Calculated properties

monoclinic Ag6CrGeS8 in Pm, monoclinic, biaxially strained by -1% in the (010) plane by PET-OMAD-S (machine-learned potential) => volume 21.0 Å3/atom
rhombohedral In6WO12 (indium tungsten oxide) in R-3, rhombohedral, +0.5% strain applied along the [1-100] axis by r²SCAN => volume 12.4 Å3/atom [experiment: unstrained In6WO12 (R-3): volume 12.19 Å³/atom (diffraction)]
cubic intermetallic YLi3 in Fm-3m, cubic by rev-vdW-DF2 => volume 23.5 Å3/atom
Si in Ia-3 by LDA => volume 17.7 Å3/atom [experiment: volume 18.26 Å³/atom (diffraction)]
tetragonal intermetallic Fe2CoNi in P4/mmm, tetragonal, biaxially strained by +0.5% in the (001) plane by LDA => volume 10.1 Å3/atom
W2MoV3Si3 in I4mm by r²SCAN => volume 13.9 Å3/atom
Mg6As2BiSb in Fmm2 by PBE => volume 27.4 Å3/atom
rhombohedral MgO6Si2Zn in R3, rhombohedral by PBEsol => volume 8.9 Å3/atom